Calculated properties

## rock-salt ScP in Fm-3m
DFT (r2SCAN) results
volume: 19 Å³ per atom
measured: volume 18.74 Å³/atom (diffraction)

## bismuth telluride in Cm, #8
DFT (LDA) results
volume: 34 Å³ per atom
measured: Bi2Te3 (R-3m): volume 33.87 Å³/atom (diffraction)

## ordered Zr₀.₅Ti₀.₅Fe in P4/mmm, #123
DFT (PBEsol) results
volume: 14 Å³ per atom

## Ba₂P in Fd-3m, #227
DFT (PBEsol) results
volume: 47 Å³ per atom